Calculated properties

With r²SCAN, we obtain for Cr2FeP3 in Pnma a bulk modulus of 102 GPa.
With r²SCAN, we obtain for Ni2VGa in Fm-3m an energy of formation of -0.3 eV/atom.
Calculations on YMo2N5 in No. 55 with r²SCAN yield a net moment of 0.0 μB/atom.
Calculations on Co5SiP2 in P1 with r2SCAN+rVV10 yield an energy of formation of -0.4 eV/atom.
Calculations on Ba3HfO5 in P4/ncc with r²SCAN yield a density of 6.32 g/cm³, an energy above competing phases of 123 meV/atom and a cohesive energy of 6.12 eV/atom.
With r2SCAN+U, we obtain for FeSc3O6 in No. 33 a net moment of 0.0 μB/atom.
With r²SCAN, we obtain for Sc2Fe9Ga4Si2 in R-3m a bulk modulus of 140 GPa.
With r2SCAN+U, we obtain for CaFeO3 in No. 194 a shear modulus of 55 GPa and a Young's modulus of 146 GPa.
Calculations on CoRhBi2 in No. 25 with vdW-DF-cx yield a net moment of 0.0 μB/atom.
Calculations on SrLa2Re4O12 in No. 146 (NSP calculation) with HSE yield a calculated band gap of 0.0 eV.
Calculations on Ni(SH)Br in No. 31 with r2SCAN+rVV10 yield a net moment of 0.0 μB/atom.
With r²SCAN, we obtain for In2O in No. 224 a volume of 21 Å³/atom.
Calculations on HfZrSe2S2 in P2/m with r2SCAN+rVV10 yield an energy of formation of -1.7 eV/atom.
With r²SCAN, we obtain for defect pyrochlore NaSbO3 a density of 4.74 g/cm³, an energy above competing phases of 40 meV/atom and a cohesive energy of 4.18 eV/atom. In experiments on NaSbO3 (brizziite, R-3), the density is 4.95 g/cm³ (calculated from X-ray cell).
With r²SCAN, we obtain for the (211) facet of HfRu3 in No. 221 a work function of 4.3 eV.
With r2SCAN+U, we obtain for Cu3InO6 in No. 65 a bulk modulus of 187 GPa.
With r2SCAN+U, we obtain for FeScRuO5 in No. 26 an energy of formation of -2.1 eV/atom.
Calculations on SrSn3 in P-3m1 (no spin) with r2SCAN+rVV10 yield an energy of formation of -0.4 eV/atom.
With r²SCAN, we obtain for Mg3NiTi5N9 in No. 12 (remark: the magnetic order is undecided) a net moment of 0.1 μB/atom.
With r2SCAN+U+rVV10, we obtain for CoMoF7 in Cmmm a net moment of 0.0 μB/atom.
With r²SCAN, we obtain for Bi2MnO4 in No. 14 a lead of the best altermagnetic order over the best other of -0.3 meV per magnetic atom.
Calculations on CaHfO in No. 164 with r²SCAN yield a density of 7.74 g/cm³ and an energy above competing phases of 45 meV/atom.
With HSEsol, we obtain for LiInSnSe4 in No. 24 an energy of formation of -0.7 eV/atom.
With r²SCAN, we obtain for the (21-30) facet of Mn6PbSn in No. 187 a surface energy of 0.9 J/m2.
Calculations on CaSmNiFeO6 in No. 2 with r2SCAN+U yield a volume of 11 Å³/atom.
With r2SCAN+U, we obtain for FeMo3O6 in No. 7 an energy of formation of -1.9 eV/atom.
With r2SCAN+rVV10, we obtain for Ga(C2N3)(CN2) in No. 62 a volume of 15 Å³/atom.
With r²SCAN, we obtain for Zr6AlGe in C2 a density of 6.24 g/cm³, an energy above competing phases of 59 meV/atom, a cohesive energy of 5.60 eV/atom and a states at Fermi level of 1.06 per eV per atom.
With r²SCAN, we obtain for CoS in No. 136 a volume of 18 Å³/atom. As measured, CoS (P63/mmc) has a volume of 12.66 Å³/atom (diffraction).
With r2SCAN+rVV10, we obtain for KC12(PF6) in No. 2 a volume of 12 Å³/atom.
Calculations on GdBiO3 in P63/mmc with r²SCAN yield a largest atomic moment of 6.89 μB, a magnetisation of 0.00 T and a lead of parallel spins over the best other order of -2 meV per magnetic atom.
With r2SCAN+U, we obtain for Sr3Mo2O7 in No. 15 a calculated band gap of 1.3 eV.